Computed values

Compound, Space group, Method, Remark, Calculated band gap [eV], measured
hexagonal La2CuMnO5, "P-6m2, no. 187", r²SCAN+U, -, 0.00, -
tetragonal Pb5Ti6SnO18, "P4mm, no. 99", HSE06, -, 2.11, -
monoclinic TlCd5O(OH)6F5, "Pm, no. 6", an optimally tuned hybrid with spin-orbit coupling, -, 3.22, -
VMoCoAgZnSi, Pm, r2SCAN, -, 0.00, -
monoclinic NaCa2Ni2O6, "C2/c, no. 15", r²SCAN+U, -, 1.22, -
tetragonal CaMgCo2N2, "P-4m2, no. 115", r2SCAN, -, 0.00, -
orthorhombic SrCa2H6, "Pnma, no. 62", r2SCAN, -, 3.51, -
trigonal LuScCl4, "P-3m1, no. 164", HSE06, -, 0.81, -
hexagonal Ag3SbO3, "P-62m, no. 189", r²SCAN+rVV10, -, 0.00, -
cubic silica, "P2_13, no. 198", r²SCAN0, -, 8.67, SiO2 (phase not stated): band gap = 9.0 eV (indirect)
tetragonal Zr3Ni4Bi4, "I-42m, no. 121", HSE06, -, 0.65, -
Ag3ZrNbS5, P-1, r²SCAN+rVV10, -, 0.00, -
monoclinic SnNbF6, "C2/m, no. 12", HSE06+D3, -, 2.58, -
perovskite CaTcO3, -, r2SCAN, -, 1.35, -
monoclinic BaMoS3, "P2_1/m, no. 11", r2SCAN, -, 0.63, -
wurtz-kesterite Ag2ZnSiS4, -, r2SCAN, -, 2.25, "optical gap = 3.28 eV (at an unstated temperature, by diffuse reflectance spectroscopy)"
Sn2(PO4)F, P21/c, r²SCAN+rVV10, -, 3.55, -
NaBaAlWO6, P4/nmm, HSE06, -, 4.05, -
hexagonal tin disulfide, "P6_3/mmc, no. 194", HSE06, -, 0.98, "SnS2 (P-3m1): band gap = 2.14 eV (300 K, optical absorption)"
YIrTe, F-43m, r²SCAN+rVV10, -, 0.00, -
orthorhombic ordered MgTe0.75S0.25, "Pmm2, no. 25", r²SCAN+rVV10, -, 2.32, -
ScTi14FeC15H, I-4m2, PBEsol, -, 0.00, -
monoclinic Tl3In2O5(OH)5, "Pm, no. 6", HSE06, -, 1.75, -
Li4Hg2O3, C2/m, HSE06, -, 1.41, -
rhombohedral terbium orthoferrite, "R3c, no. 161", HSE06, 4f levels left out, 3.94, -
ZrTi2O2, Cmmm, r2SCAN, -, 0.00, -
monoclinic K3BiCd2O6, "C2/m, no. 12", HSE06, -, 2.60, -
trigonal Mg3Be2SiON4, "P3m1, no. 156", GW (G0W0@r²SCAN), -, 6.29, -
orthorhombic Be4MnO5, "Pmn2_1, no. 31", r²SCAN+U, -, 3.04, -
hexagonal AlGe5Bi2, "P6_3/mmc, no. 194", r²SCAN+rVV10, -, 0.00, -
KClO3, I-42m, DD-RSH-CAM, -, 9.40, KClO3 (P21/m): band gap = 8.0 eV (reflection and photoemission yield spectra)
triclinic FeTiB2O6, "P-1, no. 2", r²SCAN+U, -, 1.48, -